DFT results

PET-OMat-S (machine-learned potential) predicts that Rb2KTlI4 (P2/m) has a V/N of 49.1 Å^3/atom.
rVV10 gives Al2TeS4 (C2/m) a V/N of 24.0 Å^3/atom.
RPA@r2SCAN predicts that MoCr7 (I4/mmm) has an E_form of 0.04 eV atom⁻¹.
rVV10 predicts that SnMoS4 (Pm) has a V/N of 21.5 Å^3/atom.
r2SCAN+D3(BJ) gives InGaSeTe (P3m1) (-0.5% biaxial strain in the (0001) plane) a lowest Γ-point phonon frequency excluding acoustic modes (imaginary reported as negative) of 16.03 cm⁻¹.
rev-vdW-DF2 predicts that ZnGeTe2 (R3m) has a lowest Γ-point phonon frequency excluding acoustic modes (imaginary reported as negative) of 41.73 cm⁻¹.
SCAN+rVV10 gives TaMoAs2 (Imm2) (under biaxial strain of -2% in the (100) plane) a calculated VBM–CBM gap of 0.00 eV.
PBEsol gives KBaAs (F-43m) a me* of 0.23 m0.
r2SCAN gives Ag8Ga (I4/mmm) a V/N of 17.1 Å^3/atom.
Experiment gives LaCuO2 (R-3m) a volume of 18.10 Å³/atom (diffraction). OFR2 predicts that delafossite LaCuO2 (R-3m) has a V/N of 17.7 Å^3/atom.
SevenNet-l3i5+D3(BJ) (machine-learned potential) predicts that AcCuTeO6 (P312) has a V/N of 13.5 Å^3/atom.
r2SCAN gives WNi3Ga2 (P4/mmm) a ρ(300 K) of 15.0 micro-ohm cm.